First-principles data

crystal	space group	case	method	remark	highest zone-center phonon [cm⁻¹]	observed
LiMg2Hf3Ir6	Immm	-	GGA-PBEsol	without LO-TO splitting	415	-
AlGa3P2Sb2	Cmm2	+4.5% uniaxial strain along [001], other dimensions held	SevenNet-0 (machine-learned potential)	without LO-TO splitting	344	-
GaCu2Zr	Fm-3m	-2.25% uniaxial strain along [111], other dimensions held	GGA-PBEsol	without LO-TO splitting	227	-
ZnAl2SnBi4	I-42m	-	LDA	without LO-TO splitting	298	-
Ga3Cu2Sr	P6/mmm	-	GGA-PBEsol	without LO-TO splitting	228	-
SnCdPb2Se4	R3m	-	MACE-MPA-0 (machine-learned potential)	without LO-TO splitting	165	-
t-Se	-	+1.5% biaxial strain in the (0001) plane	rev-vdW-DF2	without LO-TO splitting	200	unstrained Se (chain-structured selenium, P3121): highest zone-centre phonon = 236 cm⁻¹ (powder, Raman spectroscopy)
Sn7Ge4Si	P3m1	-	MACE-MPA-0 (machine-learned potential)	without LO-TO splitting	290	-
Al4NiLaGe2	R-3m	+1% biaxial strain in the (0001) plane	GGA-PBEsol	without LO-TO splitting	329	-
AlGa2InAs4	Pmm2	-	r²SCAN	without LO-TO splitting	372	-
SnPb3O	Pm-3m	on the lattice of Ca3SnO	r²SCAN	without LO-TO splitting	179	-
Sc2In2S	R-3m	-	HSE	without LO-TO splitting	365	-
PbSe2	I4/mcm	-	PET-MAD-S 1.6 (machine-learned potential)	without LO-TO splitting	249	-
Sn2CdPbSe4	P2/m	-1.5% uniaxial strain along [100]	GGA-PBEsol	without LO-TO splitting	152	-
Li2BeZnSb2	P-4m2	-	PET-OMat-S (machine-learned potential)	without LO-TO splitting	394	-
RhK2O2F	P-3m1	-	r²SCAN	without LO-TO splitting	513	-
Lu2HfO5	Cmcm	-	PET-MAD-S 1.6 (machine-learned potential)	without LO-TO splitting	708	-
SnMgCuAgTe4	I-4	+2% uniaxial strain along [001]	MACE-MPA-0 (machine-learned potential)	without LO-TO splitting	227	-
Mg4KSb3	R-3m	+3% biaxial strain in the (0001) plane	GGA-PBEsol	without LO-TO splitting	299	-
SnRh7	Fm-3m	-	GGA-PBEsol	without LO-TO splitting	258	-
Li2Ga2SeTe3	C2	-	GGA-PBEsol	without LO-TO splitting	345	-
MgSeO4	I-4	-	SevenNet-0 (machine-learned potential)	without LO-TO splitting	861	-
B4P2AsSb	P3m1	-	PET-OMat-S (machine-learned potential)	without LO-TO splitting	740	-
AuBa2O4	I4/mmm	-	GGA-PBEsol	without LO-TO splitting	556	-